DFT results

Q: What does HSE06@PBE give for ZnSiN2 (R3m, rhombohedral) (-2% biaxial strain in the (0001) plane)?
A: The calculated smallest direct gap is 2.193 eV.

Task: estimate the PET-OMat-S (machine-learned potential) result for PbFe2HfO6 (R3).
Answer: bulk modulus 131 GPa

Q: What does DFT (PBE) give for Na6Cl5Br (Cmmm, orthorhombic)?
A: The lowest optical phonon at the zone centre (negative if imaginary) is 61.90 cm⁻¹, the mean electronic relative permittivity is 2.542 and the long-wavelength refractive index (mean over directions) is 1.594.

Task: estimate the DFT (PBEsol) result for MoAg (Cmmm) (+1% uniaxial strain along [001]).
Answer: lattice constant a 3.630 Å, lattice constant b 3.814 Å, lattice constant c 4.548 Å, density 10.75 g/cm³, mean distance to the nearest neighbour 2.632 Å and shortest distance from Ag to its first shell of neighbours 2.632 Å

Task: estimate the DFT-LDA result for TiSi3C4 (P3m1).
Answer: hole mass (harmonic mean over directions) 0.592 m_e

Task: estimate the DFT (PBE) result for a sheet of GaSe.
Answer: electron affinity 4.01 eV

Task: estimate the PET-MAD-S 1.6 (machine-learned potential) result for GaAlIn4As2Sb4 (Cm, monoclinic) (-1% biaxial strain in the (010) plane).
Answer: volume 30.2 Å³/atom

Task: estimate the DFT (PBEsol) result for Ni3Co3Fe2 (P-4m2, tetragonal).
Answer: volume 10.6 Å³/atom

Task: estimate the PET-OMat-S (machine-learned potential) result for AlSc5N6 (C2/m, monoclinic).
Answer: volume 11.1 Å³/atom

Q: What does r2SCAN meta-GGA give for spinel Cr2CdS4 (Fd-3m, cubic) (spins ferromagnetic)?
A: The largest spin moment on one atom is 2.806 μB.
In the lab, Cr2CdS4 (normal cubic spinel, Fd-3m) shows an ordered moment of 3 μB (single crystal, for Cr, 2 K, SQUID magnetometry).

Task: estimate the EAM (force field) result for B11 CuTi (at 4 GPa) (remark: without LO-TO splitting).
Answer: highest zone-center phonon frequency 284 cm-1

Task: estimate the DFT (PBEsol) result for NbN (Fm-3m, cubic).
Answer: density of states within about 0.2 eV of the Fermi level 0.477 states/eV per atom, shear modulus (Hill average) 138.7 GPa, Young's modulus (Hill average) 365.9 GPa, elastic constant C11 722.2 GPa, elastic constant C12 144.6 GPa and elastic constant C44 80.73 GPa
In experiments on NbN (Fm-3m), the shear modulus is 165 GPa (Voigt average of elastic constants measured by neutron scattering), the Young's modulus is 360 GPa (cubic, 298 K), the C11 is 608 GPa (295 K, neutron scattering), the C12 is 134 GPa (295 K, neutron scattering) and the C44 is 117 GPa (295 K, neutron scattering).